First-principles data

At the DFT-HSE06 level, GaAl2N3 (space group Imm2) shows a calculated smallest direct gap of 4.606 eV and a median energy of the optical transitions of 9.789 eV. Experimentally, GaAl2N3 (alloy, P63mc) has a band gap of 4.87 eV (film, optical transmittance and reflectance).
At the DFT-HSE06 level, ordered CaBiO$_{2}$I$_{0.25}$Br$_{0.75}$ (space group Cm) shows a calculated smallest direct gap of 4.426 eV.
According to DFT-HSE06, Mg$_{2}$GeO$_{4}$ (space group I4/mmm) has a calculated smallest direct gap of 4.995 eV and a median energy of the optical transitions of 12.86 eV. In experiments on Mg2GeO4 (spinel, Fd-3m), the optical gap is 5.1 eV (film, spectroscopic ellipsometry).
According to LC-ωPBE, Nb$_{2}$Ca$_{4}$O$_{9}$ (space group P6$_{3}$/m) has a calculated smallest direct gap of 11.46 eV.
At the evGW@r²SCAN level, Al$_{2}$Mg$_{3}$O$_{6}$ (space group R3m) shows a calculated smallest direct gap of 6.873 eV.
According to DFT-PBEsol, ordered AlP$_{0.25}$As$_{0.75}$ (space group Amm2) (on the lattice of Ga4PAs3) has a calculated smallest direct gap of 1.264 eV.
According to M05-2X, Hg$_{4}$PbSe$_{5}$ (space group I-4m2) has a calculated smallest direct gap of 2.525 eV.
According to DFT-HSE06, Au$_{2}$NaPO$_{4}$ (space group I-42m) (remark: doubtful) has a calculated smallest direct gap of 0.826 eV.
According to DFT-r2SCAN, ZnAg$_{2}$SiO$_{4}$ (space group Pc) has a calculated smallest direct gap of 1.106 eV.
At the DD-RSH-CAM level, Li3CrO3H3 (space group R3) shows a calculated smallest direct gap of 4.140 eV.
At the PBE0-1/3 level, C22H14N2O2S (space group C2/c) shows a calculated smallest direct gap of 3.844 eV.
At the CAM-B3LYP level, In2PSb (space group Pmc21) shows a calculated smallest direct gap of 2.737 eV.
According to rVV10, C$_{6}$H$_{10}$Cl$_{4}$N$_{4}$Pt (space group P-1) has a calculated smallest direct gap of 2.180 eV.
According to HSE06+D3, C16H12N8Se2 (space group P-1) (at 1.5 GPa) has a calculated smallest direct gap of 2.798 eV.
According to GW (G₀W₀@r²SCAN), Ti$_{2}$BaO$_{5}$ (space group Pnma) has a calculated smallest direct gap of 5.046 eV.
At the DFT-HSE06 level, Ag3NbS3Se (space group R3m) shows a calculated smallest direct gap of 2.907 eV.